Calculated properties

* trigonal AlGa₂N₃ [P3m1], neutral V(Al) defect, 24-atom supercell, referenced to the pure elements: DFT-PBE E_f 8.43 eV
* orthorhombic CoFe₃ [Cmmm]: DFT-PBEsol lattice parameter a 2.785 Å, cell length b 3.963 Å, cell parameter along the c axis 7.931 Å, ρ_calc 8.594 g/cm³, mean distance to the closest neighbouring atom 2.415 Å, minimum nearest-neighbour distance 2.413 Å
* K2PdH4 [I4/mmm]: DFT-PBEsol relative permittivity εr (electronic contribution, averaged over directions) 2.952, direction-averaged n(0) 1.718, birefringence Δn (ne − no) -0.064
* tetragonal PbLa₂S₄ [I-42d], Au(Pb) defect, 1 out of 4: MACE-MPA-0 (machine-learned potential) (remark: doubtful) substitution energy E_sub 1.42 eV
* monoclinic YLaO₃ [C2/m], (001) facet, 5.7 Å thick film: DFT (LDA) valence band maximum below the vacuum level 5.23 eV
* WRuN2 [P3m1], neutral W vacancy (site 1 of 2), 32-atom cell, from the pure elements: DFT-PBE E_f -0.51 eV
* face-centered cubic Ir: PET-OMAD-S (machine-learned potential) polycrystalline shear modulus in the Voigt-Reuss-Hill approximation 260.1 GPa, E_VRH 637.1 GPa, elastic modulus C11 675.4 GPa, elastic modulus C12 240.9 GPa, elastic modulus C44 293.4 GPa, ν (Hill average) 0.225; vs measured: shear modulus = 210 GPa (fcc), Young's modulus = 517 GPa (polycrystal, annealed), C11 = 590 GPa (fcc), C12 = 242 GPa (single crystal, 300 K), C44 = 256 GPa (single crystal, 300 K), Poisson's ratio = 0.26
* rock-salt ScN, O(N) defect, 1 out of 16: DFT-PBEsol density of states N(E) averaged over approximately EF ± 0.4 eV 0.070 states/eV per atom
* PtZnGa2Al2 [R3m], (010) surface, 8.4 Å film: PW91 (remark: doubtful: it includes the strain energy of another functional's geometry) specific surface energy 0.93 J m-2
* rutile-type RuO₂, F(O) defect, 1 out of 16: r2SCAN+rVV10 (remark: doubtful: the average over energy may be far from the value at the Fermi level itself, and can even change the other way) density of states N(E) averaged over approximately EF ± 0.4 eV 0.556 states/eV per atom
* orthorhombic IrRu₃ [Imm2], (100) facet, 6.7 Å thick film: DFT-PBEsol density of states N(E) averaged over approximately EF ± 0.2 eV 1.302 states/eV per atom
* rhombohedral SbBN₂ [R3m], (11-20) facet, 5.8 Å thick film: DFT-PBEsol (remark: doubtful: the cells may differ in a second way, such as a distortion that only some of them made, so their differences needn't come from the stated change) calculated VBM–CBM gap 1.69 eV
* orthorhombic MnW [Cmm2], (010) facet, 6.4 Å thick film: DFT-PBEsol mean distance to the closest neighbouring atom 2.502 Å, slab thickness d between the centres of the outermost atoms 4.310 Å, minimum nearest-neighbour distance 2.424 Å
* cubic HfNF [F-43m], Y(Hf) defect, 1 out of 16: DFT-r2SCAN total spin magnetic moment of the cell 1 μ_B, largest single-site spin moment (m_max) 0.112 μ_B
* tetragonal Li₄NF [I4₁/a], (001) facet, 9.8 Å thick film: DFT-HSE06 calculated lowest direct bandgap 1.738 eV
* tetragonal CuMnAl₂ [P4/mmm], (110) facet, 4.0 Å thick film: DFT-PBEsol mean distance to the closest neighbouring atom 2.507 Å, slab thickness d between the centres of the outermost atoms 2.202 Å, minimum nearest-neighbour distance 2.487 Å